Simulation summary

Compound, Symmetry, Case, Theory, Result, expt.
FeSb₂, "I4/mcm, #140", uniaxial [001] strain of +1%, DFT-PBEsol, volume 19 Å³/atom, unstrained FeSb2 (Pnnm): volume = 20.32 Å³/atom (diffraction)
InAs, Pa-3, -, PET-OMat-S+D3(BJ) (machine-learned potential), bulk modulus 54 GPa, "InAs (zincblende, F-43m): bulk modulus = 60 GPa"
MnP-type NiGe, -, "[100], [010] shear strain component = +1.12%", DFT-PBEsol, density of states within about 0.2 eV of the Fermi level 0.276 states/eV per atom; energy relative to the unstrained cell 0.630 meV/atom; shear stress 1.353 GPa, -
TiV₂NbO₈, "C2/m, #12", -, DFT-PBEsol, density of states within about 0.4 eV of the Fermi level 0.491 states/eV per atom; spin polarisation near the Fermi level 91.53 %; largest spin moment on one atom 1.318 μB, -
Rb₄NiO₃, "P-1, #2", -, PBE+U, volume 24 Å³/atom, -
NbW₃S₈, "P-6m2, #187", ε_biax = -1.2% in the (0001) plane, PBE+D3(BJ), lattice constant a 3.150 Å; lattice constant c 24.16 Å; density 7.206 g/cm³; mean distance to the nearest neighbour 2.413 Å; shortest distance from Nb to its first shell of neighbours 2.435 Å; longest distance from Nb to its first shell of neighbours 2.435 Å, -
Ga₆AlP₂As₅, "R3m, #160", uniaxial [0001] strain of -2%, DFT (LDA), calculated smallest direct gap 0.738 eV, -
CsCr₄O₈, "I4/m, #87", -, DFT (r2SCAN), magnetic moment 0.7 μB/atom, -